CuZnAl (space group P21/m) was studied in r2SCAN, where its closest Zn–Al contact distance equals 2.57 Å and its closest Cu–Al contact distance equals 2.59 Å.

LaScO₂Te (space group Cmcm) was studied in r2SCAN+SOC, where its bandgap (r2SCAN, SOC included) equals 1.66 eV.

Within r2SCAN+rVV10, Sr₃Y₃MgTe₈ (space group R3̄m) is found to have a ratio of absorption cross-section to particle volume for a small sphere suspended in water at wavelengths of 400 to 700 nm of 2.4 μm²/μm³ and a ratio of absorption cross-section to particle volume for a small sphere suspended in water at wavelengths of 700 to 1350 nm of 1.8 μm²/μm³.

Within r2SCAN, PdZr₂S₄ (space group Fd3̄m) is found to have an average volume per atom of 20.9 Å^3/atom.

β-Ag₈SnSe₆ was studied in r2SCAN, where its ratio of bulk to shear moduli (K/G) equals 3.37, its longitudinal acoustic velocity equals 2.88 km/s, its S-wave velocity VS equals 1.33 km/s, its mean sound velocity vm equals 1.50 km/s, its characteristic Debye temperature Θ equals 156 K and its minimum phonon thermal conductivity equals 0.38 W/m-K. Experimentally, it has a mean speed of sound of 1.533 km/s (polycrystal, 295 K, ultrasonic pulse-echo).

TiNi₁₅Sn₄ (space group P4/mmm) was studied in r2SCAN, where its unscreened Drude ħω_p equals 1.95 eV, its lowest of the three principal unscreened plasma energies equals 1.55 eV, its lowest plasmon energy equals 16.20 eV, its plasmonic figure of merit −ε′/ε″ at 633 nm equals 0.51, its opaque-surface solar absorptance α_sol equals 35 % and its light transmittance τv of a 10 nm layer equals 23 %.

Within r2SCAN+rVV10, ZrS2 (space group R-3m) is found to have a closest Zr–S contact distance of 2.57 Å.

Within r2SCAN+rVV10, NiAu₂(CN)₈·8H₂O (space group P1̄) is found to have a mean Ni Bader volume of 8.6 Å3, a mean Au Bader volume of 19.9 Å3, a mean C Bader volume of 11.6 Å3, a mean O Bader volume of 18.2 Å3, a mean N Bader volume of 21.5 Å3 and a mean H Bader volume of 1.8 Å3.

Within r2SCAN, Nb₂RhAu (space group P4/mmm) is found to have an ε2^inter(0.5 eV) of 60, an ε2^inter(0.75 eV) of 44, an ε2^inter(1 eV) of 42, an ε2^inter(1.25 eV) of 43, an ε2^inter(1.5 eV) of 43 and an ε2^inter(2 eV) of 26.

Within r2SCAN, Ni₄PdAlP (space group P4/mmm) is found to have a Ni 3d partial density of states at the Fermi level per eV per Ni atom of 0.16, a Pd 4d partial density of states at the Fermi level per eV per Pd atom of 0.084, an Al 3p partial density of states at the Fermi level per eV per Al atom of 0.12 and a P 3p partial density of states at the Fermi level per eV per P atom of 0.11.

Within r2SCAN, GaAsO₃ (space group Cm) is found to have a closest As–O contact distance of 1.81 Å and a closest Ga–O contact distance of 1.88 Å.

RbLi3(NO3)4 (space group R32) was studied in r2SCAN+SOC, where its SOC-induced valence-band spin splitting equals 0.00 meV and its conduction-band spin splitting equals 0.00 meV.

Within r2SCAN, Y₂Au₃Al₄Si (space group P4̄m2) is found to have a number of electrons in occupied 3p states per Si atom of 3.0 and a centroid of the occupied Si 3p PDOS (EF = 0) of -4.09 eV.

VFe₄Ni₁₅ (space group P4/mmm) was studied in r2SCAN, where its average volume per atom equals 10.9 Å^3/atom.

Within r2SCAN, KTl (space group Cmce) is found to have an electron effective mass of 0.53 m₀.

C₁₄H₁₄CdCl₂N₂O₄ (space group P1̄) was studied in r2SCAN+rVV10, where its VB1–VB2 splitting equals 0.02 eV.

The 119Sn Mössbauer effect in Pd₂Au₃Sn₈ (space group P2/m) was studied in r2SCAN, where its mean isomer shift δ with respect to CaSnO₃ or SnO₂ equals 2.28 mm/s.

RaMnP₂O₇ (space group P1̄) was studied in r2SCAN+U, where its maximum local spin magnetic moment μ_spin within a sphere equals 4.18 μB.

Rb₃WCl₂F₆ (space group P3̄m1) was studied in r2SCAN+U, where its absolute value of the spin moment μS at the W site (SOC included) equals 0.41 μB.

Within r2SCAN, ScZrCS (space group P6̄m2) is found to have a Sc 3d partial density of states at the Fermi level per eV per Sc atom of 0.58, a Zr 4d partial density of states at the Fermi level per eV per Zr atom of 1.02, a C 2p partial density of states at the Fermi level per eV per C atom of 0.12 and a S 3p partial density of states at the Fermi level per eV per S atom of 0.072.

K₃Hg₂PtO₆ (space group C2/m) was studied in HSE06, where its magnitude of the largest Pt magnetic moment within atomic spheres equals 0.29 μB and its magnitude of the largest O magnetic moment within atomic spheres equals 0.11 μB.

Within r2SCAN, Fe3Co4Al (space group P4/mmm) is found to have a magnetic moment per atom of 1.87 Bohr magnetons per atom.

Within r2SCAN, CdZnO₂ (space group I4̄2d) is found to have a calculated E_gap of 0.35 eV.

HT-TbTiGe was studied in r2SCAN, where its 450 nm reflectance equals 41 %, its 550 nm reflectance equals 49 %, its 633 nm reflectance equals 48 % and its 650 nm reflectance equals 48 %.